Computed values

C6H6F8O6 (C2/c), at 1 GPa by rVV10 → volume 9.6 Å³/atom [measured: C6H6F8O6 (C2/c) at ambient pressure: volume = 11.06 Å³/atom (293 K, diffraction)]
MgIn2GaSn2 (Ibam, orthorhombic) by r2SCAN+D3(BJ) (remark: doubtful) → mean density of states in a window of roughly ±0.4 eV centred on EF 0.336 states/eV per atom
Ta2Cr2AlC3 (P63/mmc), -0.5% biaxial strain in the (0001) plane by GGA-PBEsol → magnetization M 0.14 μB/atom
CuPdAu7 (P-31c) by GGA-PBEsol → volume 16.4 Å³/atom
PbH4 (C2/c, monoclinic), under 2 GPa pressure by r2SCAN+rVV10 → volume 12.3 Å³/atom
Hf2NbSe6 (C2/m, monoclinic) by HSE06+D3(BJ) → calculated energy band gap 0.00 eV
L12 NbCo3 (Pm-3m), -0.8% uniaxial strain along [001] by SCAN → mean density of states in a window of roughly ±0.2 eV centred on EF 0.694 states/eV per atom, ⟨vF⟩ 3.055 10⁵ m/s
CuCdAlSe3 (Cm, monoclinic) by RPA@r2SCAN → formation enthalpy -0.79 eV per atom
Zn3InAlSe6 (R3, rhombohedral) by mBJ → calculated smallest direct gap 2.331 eV
SbS2H (R3m, rhombohedral) by rMS-RPBEl → mean density of states in a window of roughly ±0.2 eV centred on EF 0.625 states/eV per atom, ⟨vF⟩ 4.480 10⁵ m/s
Sn3SiS4Se4 (P2/m, monoclinic), (100) in-plane biaxial strain of +1.5% by rev-vdW-DF2 → calculated energy band gap 0.38 eV
CrRh4 (I4/m) by r²SCAN → magnetization M 0.35 μB/atom
CaTiGeO5 (C2/c, monoclinic) by r²SCAN → calculated energy band gap 3.27 eV
γ-SeO2, +5.4% [001]/[100] shear strain by rev-vdW-DF2 → harmonic mean of the directional hole effective masses 2.728 m_e, strain energy per atom 1.009 meV atom⁻¹, shear component of the stress tensor 0.431 GPa
V2Mn4GeSi (P4/mmm, tetragonal) by DFT-LDA (remark: doubtful: it includes the strain energy of another functional's geometry) → formation enthalpy -0.33 eV per atom
MnRu (Pm-3m, cubic), keeping the MnFe lattice by HSE → magnetization M 1.58 μB/atom